Calculated properties

Formula; Space group; Case; Theory; Result; experiment
Ta2Pb; I4/mmm; -; MACE-MPA-0 (machine-learned potential); lowest zone-center optical phonon frequency (negative if imaginary) 101.5 cm⁻¹; -
Ti2Au; I4/mmm; -; DFT-HSE06; calculated bandgap energy 0.00 eV; -
TiSi2-type TiGe2; -; +1% biaxial strain parallel to (001); HSE03; "near-Fermi-level density of states (DOS, window half-width ≈ 0.2 eV) 0.291 states/eV per atom; strain energy E_s 1.707 meV per atom; direction-averaged in-plane stress σ_ip (positive for tension) 1.882 GPa"; -
Al1 Ga1 In2 P2 Sb2; Pm; -; DFT-HSE06; calculated minimum vertical band gap 0.706 eV; -
B11 TiAg; -; strained +3.6% in shear between [100] and [001]; MACE-MPA-0 (machine-learned potential); lowest zone-center optical phonon frequency (negative if imaginary) 81.42 cm⁻¹; -
As1 Mg4 P2 Rb1; P4/mmm; uniaxial [100] strain of +3.6%; PBEsol+D3(BJ); "strain energy E_s 8.322 meV per atom; uniaxial stress (tension positive) 3.132 GPa"; -
Ba2AsCl; P4/mmm; -; vdW-DF2; formation enthalpy -2.00 eV atom⁻¹; -
Ta1 Te2; R3m; -; mBEEF; calculated bandgap energy 0.00 eV; Ta1 Te2 (C2/m): band gap = 0 eV (metallic, no gap)